{"compound": "Ba3Mo2O9", "space_group": "R-3m", "method": "HSE06 hybrid DFT", "atomic volume [Å³/atom]": 14.1}
{"compound": "TiTaIrCo5", "space_group": "Pmm2", "method": "PET-OMat-S (machine-learned potential)", "atomic volume [Å³/atom]": 12.3}
{"compound": "CoB", "space_group": "Pnma", "experimental value": "volume = 7.86 Å³/atom (diffraction)", "method": "DFT (PBEsol)", "atomic volume [Å³/atom]": 7.5}
{"compound": "VMoPt8", "space_group": "P4/m", "method": "DFT (PBEsol)", "atomic volume [Å³/atom]": 14.7}